Calculations on InAgLa2Sb4 (P-4m2) with PBEsol yield a density of states within about 0.2 eV of the Fermi level of 0.445 states/eV per atom. When AgK2SbS4 (Pnn2) is measured, the volume is 27.04 Å³/atom (diffraction). With r2SCAN, we obtain for AgK2SbS4 (Fddd) a volume of 29.0 Å³ per atom. With SCAN, we obtain for PdCo2IrGe2 (P-6m2) a density of states within about 0.2 eV of the Fermi level of 0.474 states/eV per atom, a spin polarisation near the Fermi level of -24.28 % and a largest spin moment on one atom of 1.684 μB. With r2SCAN, we obtain for CoFeCa3O6 (R-3c) a largest spin moment on one atom of 4.020 μB. Calculations on LaRh3B (Pm-3m) (+1.5% uniaxial strain along [001]) with PBEsol yield a lowest optical phonon at the zone centre (negative if imaginary) of 81.48 cm⁻¹. Calculations on ordered Na0.5Li0.5S (P63/mmc) (under uniaxial strain of +1.6% in the [1-100] direction, other dimensions fixed) with PBE yield a hole mass (harmonic mean over directions) of 0.738 m_e. With PBE, we obtain for ordered Ge0.5Si0.5O2 (Pmn21) (+0.8% equibiaxial strain in (001)) an electron effective mass of 0.35 electron masses. With PBE, we obtain for baddeleyite (ZrO2) (-0.5% equibiaxial strain in (010)) an electron effective mass of 1.47 electron masses. Calculations on PbGeSi2O8 (C2) with PBEsol yield a formation energy of -1.99 eV per atom. With r2SCAN, we obtain for SnGaAg2Cu4 (Amm2) (-1% equibiaxial strain in (010)) a lattice constant a of 4.241 Å, a lattice constant b of 6.333 Å, a lattice constant c of 8.789 Å, a density of 9.264 g/cm³, a mean distance to the nearest neighbour of 2.595 Å and a shortest distance from Ag to its first shell of neighbours of 2.593 Å. Calculations on PbGeO4 (Cmmm) with MACE-MPA-0 (machine-learned potential) yield a bulk modulus of 164 GPa. In the lab, Pt (Fm-3m) shows a volume of 15.08 Å³/atom (diffraction). Calculations on hcp Pt with PBE yield a volume of 15.8 Å³ per atom. Calculations on L12 Ag3Au (Pm-3m) with PBEsol+SOC yield a calculated band gap of 0.00 eV. With r2SCAN, we obtain for an atomically thin sheet of GaInSe3 a mean in-plane Young's modulus of the sheet of 78.51 N/m. Calculations on SiGe (P3m1) (+3% biaxial strain in the (11-20) plane) with GFN1-xTB (tight binding) yield a volume of 24.1 Å³ per atom. Calculations on cubic AlP (+2.25% equibiaxial strain in (001)) with GFN1-xTB (tight binding) yield an energy relative to the unstrained cell of 6.365 meV/atom and a mean in-plane stress, positive in tension of 2.056 GPa. With GFN1-xTB (tight binding), we obtain for VN (P63/mmc) (-1% equibiaxial strain in (0001)) an energy relative to the unstrained cell of 0.280 meV/atom and a mean in-plane stress, positive in tension of -3.422 GPa. Calculations on AuInSb2 (P-4m2) with r2SCAN yield a volume of 32.1 Å³ per atom. With PBEsol, we obtain for B3PSb2 (P3m1) (+2% biaxial strain in (0001), no Poisson relaxation) a hole mass (harmonic mean over directions) of 0.224 m_e, an energy relative to the unstrained cell of 11.44 meV/atom and a mean in-plane stress, positive in tension of 5.615 GPa. Calculations on Mg3ZnSn2O8 (R-3m) (+1.6% uniaxial strain along [0001], other dimensions held) with PBEsol yield an electron effective mass of 0.23 electron masses. In experiments on unstrained CoPd (alloy, Fm-3m), the ordered moment is 2 μB (for Co, neutron diffuse scattering). With RPBE, we obtain for CoPd (P-6m2) (+1.2% uniaxial strain along [11-20]) a density of states within about 0.2 eV of the Fermi level of 0.995 states/eV per atom, a mean Fermi velocity of 3.385 10⁵ m/s, a spin polarisation near the Fermi level of -73.17 % and a largest spin moment on one atom of 1.967 μB. With PBE, we obtain for InAuS3 (C2/c) (-2.4% biaxial strain in the (100) plane) an energy relative to the unstrained cell of 4.528 meV/atom and a mean in-plane stress, positive in tension of -1.355 GPa. With rev-vdW-DF2, we obtain for Al2NP (P-6m2) an electron effective mass of 0.15 electron masses. As measured, GeS (Pnma) has a volume of 20.54 Å³/atom (diffraction). With LDA, we obtain for GeS (R3m) a volume of 18.9 Å³ per atom.